Calculated properties

- cubic LaAlO3 (space group Pm-3m): HSE06@PBE computed electronic band gap 5.10 eV [experiment: LaAlO3 (perovskite, R-3c): band gap = 5.6 eV]
- In<sub>2</sub>AlGa<sub>3</sub>N<sub>6</sub> (space group No. 1): PBEsol atomic volume 12.4 Å^3/atom
- TiW2 (space group Fmmm), (100) surface, 4.7 Å film: PBE (remark: doubtful: it includes the strain energy of another functional's geometry) surface formation energy 3.13 J m⁻²
- Bi<sub>2</sub>Sb<sub>2</sub>Te<sub>5</sub>Se, isolated sheet: PBEsol (remark: doubtful) CBM depth below vacuum 4.42 eV
- TlGaSSe (space group No. 187), Pb<sub>Ga</sub> defect, 1 of 8 replaced: rVV10 unit-cell parameter a 3.989 Å, c-axis lattice parameter 16.26 Å, mean dopant-site bond length (CN = 4) 3.017 Å, atomic volume change ΔΩ/Ω<sub>0</sub> 2.461 %
- hafnium monocarbide (space group No. 194), Sn<sub>Hf</sub> defect, 1 of 16 replaced: PBE substitution energy 4.21 eV
- altaite (lead(II) telluride), (001)-oriented surface, 6.4 Å thick film: PET-OMAD-S (machine-learned potential) surface formation energy 0.16 J m⁻²
- Ga<sub>6</sub>As<sub>5</sub>Sb (space group No. 1): PBEsol unit-cell parameter a 4.050 Å, cell parameter along the b axis 6.666 Å, c-axis lattice parameter 10.70 Å
- CuRu<sub>3</sub>(111) slab (space group No. 221), 4.3 Å thick film: r2SCAN (remark: doubtful: it includes the strain energy of another functional's geometry) surface formation energy 1.87 J m⁻²
- TiWAl6 (space group P4/mmm): r2SCAN unit-cell parameter a 3.798 Å, c-axis lattice parameter 8.394 Å
- α-quartz germanium oxide: SevenNet-l3i5 (machine-learned potential) atomic volume 14.4 Å^3/atom [experiment: volume = 13.54 Å³/atom (298 K, diffraction)]
- gallium monosulfide, isolated sheet: PBEsol ionization energy 6.32 eV
- NiAuSn<sub>8</sub>(010) slab (space group No. 21), 11.6 Å thick film: r2SCAN surface formation energy 0.38 J m⁻²
- B<sub>2</sub>SbP (space group No. 115): PBEsol (remark: doubtful) static relative permittivity 11.6
- face-centered cubic nickel(111) slab, 16.0 Å thick film: EAM (force field) surface formation energy 1.44 J m⁻² [experiment: Ni (Fm-3m): mean surface energy = 2.28 J/m² (crystal-vapor)]
- lead zirconate titanate 50/50(010) slab (space group No. 38), 8.0 Å thick film: PBEsol ⟨d<sub>NN</sub>⟩ 2.017 Å, height difference between the highest and lowest nuclei in the film 7.741 Å, min. internuclear distance 1.787 Å